## SrAg2Si2 [I4/mmm], +1% biaxial strain in the (001) plane
r²SCAN results
ε⊥ (normal to the (001) plane): -0.840 %

## brookite titanium dioxide [Pbca], -0.75% uniaxial strain along [100]
rigid-ion Morse (force field) results
volume per atom: 10.8 A^3/atom
measured: unstrained TiO2 (Pbca): volume = 10.72 Å³/atom (diffraction)

## HfTiCoIn [P4mm], +2% uniaxial strain along [110]
PBEsol+DMFT results
calculated bandgap energy: 0.00 eV

## ordered In0.75Al0.25Sb [P4/mmm]
GGA-PBEsol results
remark: doubtful
density of states within about 0.2 eV of the Fermi energy: 0.537 states/eV per atom

## LaIrSiP [P4/nmm]
HSE06 results
bulk modulus: 116 GPa

## CsVN2 [Fd-3m]
GGA-PBEsol results
a: 8.288 angstrom
mass per unit volume: 4.944 g/cc
nearest-neighbor distance averaged over all atoms: 2.205 angstrom

## SiGe4C3 [I-42m], +4.5% biaxial strain in the (100) plane, other dimensions held
r²SCAN results
calculated smallest valence-to-conduction band gap at the same k-point: 0.350 eV

## Zr2VSb [P4/mmm], on the lattice of Zr2NbSb
optB88-vdW results
density of states within about 0.2 eV of the Fermi energy: 0.858 states/eV per atom
average electron speed at the Fermi level: 2.854 10⁵ m/s

## Cd3Mg2Se3TeS [Cm]
PET-OMat-S (machine-learned potential) results
remark: without LO-TO splitting
maximum zone-center phonon frequency (no LO-TO splitting): 311 cm⁻¹

## In2Se [Pnnm], at 8 GPa
r²SCAN results
volume per atom: 24.0 A^3/atom

## Ba2PtO2F2 [I4/mmm]
SevenNet-l3i5 (machine-learned potential) results
remark: without LO-TO splitting
maximum zone-center phonon frequency (no LO-TO splitting): 377 cm⁻¹

## SrHfP2O8 [P-3]
MACE-MPA-0 (machine-learned potential) results
volume per atom: 14.6 A^3/atom

## Sc2IrCo [P4/mmm], P4/mmm order with 33% unlike pairs
optPBE-vdW results
net magnetic moment μ: 0.06 Bohr magnetons per atom

## MnPd [P4/mmm], +1.5% uniaxial strain along [001], other dimensions held
rSCAN results
net magnetic moment μ: 0.00 Bohr magnetons per atom

## B4P3As [I-42m], -3% uniaxial strain along [001]
GGA-PBEsol results
a: 4.613 angstrom
unit cell dimension c: 8.889 angstrom
mass per unit volume: 3.706 g/cc
nearest-neighbor distance averaged over all atoms: 1.957 angstrom
minimum first-shell distance around As: 2.042 angstrom
longest As–neighbour distance in the first coordination sphere: 2.042 angstrom

## MgHg3Se2Te2 [Cmm2]
PET-MAD-S 1.6 (machine-learned potential) results
shear modulus (VRH average): 13.54 GPa
aggregate Young's modulus Y (VRH): 36.67 GPa
Hill-averaged Poisson ratio: 0.354
longitudinal sound speed in the polycrystalline material: 2.975 km s⁻¹
transverse acoustic velocity vT in polycrystalline form: 1.415 km s⁻¹
Debye characteristic temperature from elastic data: 149.4 K

## CuFeBi [P4/nmm], +1.6% uniaxial strain along [001], other dimensions held
PBEsol+SOC results
net magnetic moment μ: 0.81 Bohr magnetons per atom

## Pb5S2SeTe2 [I4mm]
LAK results
remark: doubtful
photon energy at which the absorption coefficient reaches 10 μm⁻¹: 1.612 eV

## WGaP [C2]
GGA-PBEsol results
remark: doubtful: it relaxed to a cell whose proportions differ from the given one's by over 8%
density of states within about 0.2 eV of the Fermi energy: 0.266 states/eV per atom

## TaMoS2Se2, sheet
r²SCAN results
remark: doubtful
workfunction: 5.98 eV

## Ta4Sb2AsP [P-3m1]
r²SCAN results
elastic stiffness constant C33: 192.2 GPa
elastic stiffness constant C44: 107.8 GPa
Hill-averaged Poisson ratio: 0.384

## Hf3Zr2RuN6 [P3m1]
GGA-PBEsol results
remark: without LO-TO splitting
maximum zone-center phonon frequency (no LO-TO splitting): 649 cm⁻¹

## h-boron nitride, -3.6% uniaxial strain along [1-100]
r2SCAN+rVV10 results
a: 2.440 angstrom
unit cell dimension c: 6.506 angstrom
mass per unit volume: 2.404 g/cc
nearest-neighbor distance averaged over all atoms: 1.408 angstrom
minimum first-shell distance around N: 1.408 angstrom
longest N–neighbour distance in the first coordination sphere: 1.434 angstrom
measured: unstrained BN (hexagonal layered (h-BN), P63/mmc): a = 2.504, c = 6.658 Å (powder, 300 K, x-ray diffraction); unstrained BN (hexagonal, P63/mmc): density = 2.27 g/cm³ (ceramic, sintered)

## Fe3SiO [Cmcm]
HSE06 results
calculated bandgap energy: 0.00 eV

## V4MoSi3C8 [P3m1], on the lattice of Ta4MoSi3C8
GGA-PBEsol results
net magnetic moment μ: 0.01 Bohr magnetons per atom

## C2H9N5O7 [P-1]
HISS results
calculated bandgap energy: 3.35 eV

## RhCo7 [Fm-3m]
GGA-PBEsol results
elastic stiffness constant C44: 162.8 GPa
maximum spin magnetic moment on a single atom: 1.782 μ_B
E_MAE (easy axis > 0): 0.000 meV atom⁻¹
volumetric magnetocrystalline anisotropy Kmc (positive for easy axis, negative for easy plane): 0.000 MJ/m³
orbital magnetic moment μL of the most magnetic species: 0.073 μ_B
Hill-averaged Poisson ratio: 0.289

## TiFe2Al [P4/mmm]
HSE06 results
density of states within about 0.2 eV of the Fermi energy: 0.357 states/eV per atom
maximum spin magnetic moment on a single atom: 0.057 μ_B

## In2HfSiO7 [Cm], +1.6% uniaxial strain along [001]
GGA-PBEsol results
energy relative to the unstrained structure: 0.989 meV atom⁻¹
σ (uniaxial, tension positive): 1.655 GPa

## Ruddlesden–Popper Sr3Ti2O7 [I4/mmm], -0.75% biaxial strain in the (100) plane
HSE06 results
unit cell dimension c: 20.17 angstrom
mass per unit volume: 5.122 g/cc
nearest-neighbor distance averaged over all atoms: 2.095 angstrom
minimum first-shell distance around Sr: 2.462 angstrom
longest Sr–neighbour distance in the first coordination sphere: 2.757 angstrom
ε⊥ (normal to the (100) plane): 0.465 %
measured: unstrained Sr3Ti2O7 (I4/mmm): a = 3.899, c = 20.315 Å (295 K, powder XRD)

## ordered Mo0.5W0.5Pt2 [C2/m], +0.8% biaxial strain in the (100) plane
GGA-PBEsol results
volume per atom: 15.1 A^3/atom

## Ca2HfO4 [I4/mmm]
r²SCAN results
conduction-band effective mass: 0.52 m₀